DFT results

Crystal	Symmetry	Case	experiment	Functional	Remark	Computed band gap [eV]
Na2GeBr2Cl2	Cmmm	[010] axis strained by +3%, remaining dimensions unchanged	-	HSE06	-	3.69
rhombohedral Bi	-	[1-100] axis strained by +3%, remaining dimensions unchanged	unstrained Bi (R-3m): smallest direct gap = 0.01 eV (0 K, L-point gap of a semimetal, indirect band overlap)	r²SCAN+rVV10	-	0.00
LiZnSO4F	C2/c	-	-	GW (G0W0@r²SCAN)	-	7.90
alpha-quartz SiO2	-	-	band gap = 9.0 eV (quartz, approximate)	HSE06	-	7.67
CdSnS3	R-3	-	-	r²SCAN+D3(BJ)	-	1.02
Mg2SeS	P-4m2	superlattice with 2/2 periodicity	-	HSE06	-	3.92
TaMn4Ru	F-43m	-	-	HISS	-	0.00
Sr5CaGe2O2	I4/mmm	-	-	PBEsol	-	0.00
Mg4ZnS4Te	Imm2	-	-	HSE06	-	2.26
Ta2PtGa3	R-3m	-	-	HSE06	-	0.00
Cd5ZnO6	P-4m2	-	Cd5ZnO6 (alloy, Fm-3m): optical gap = 2.88 eV (film, optical absorption)	PBEsol	-	0.30
BSe	R-3m	(0001) plane strained biaxially by +1.6%, remaining dimensions unchanged	-	rev-vdW-DF2	doubtful: a control may not isolate what it is meant to, or may not be quite as described	1.61
YAgOS	R-3m	cell parameters taken from YAgOSe	-	r2SCAN	-	1.16
HfZr3N2	Amm2	-	-	LDA	-	0.00
InGa2AlP4	P3m1	cell parameters taken from InGa2AlAs4	-	evGW0@r²SCAN	-	1.70
GaB2P3	Imm2	-	-	rVV10	-	0.59
In3AlP3Sb	R3m	shear strain of +3.38% between the [0001] and [11-20] directions	-	BEEF-vdW	-	0.00
Be4TeSe3	Amm2	-	-	HSE06	-	3.12
Al3As2Sb	I-4m2	(110) plane strained biaxially by +1.5%	-	DD-PBE0	-	1.50
CdZn4S3Te2	R3m	(11-20) plane strained biaxially by -0.75%	-	HISS	-	1.68
RhTeS2	C2/m	(001) plane strained biaxially by +2.4%	-	PBEsol	-	0.00
BeZnGe2As4	I-42m	-	-	HSE06	-	0.46
ilmenite TiNiO3	-	-	-	WC	not the ground state	0.84
CuGaSiSe4	I-4	-	-	HSE06	-	2.64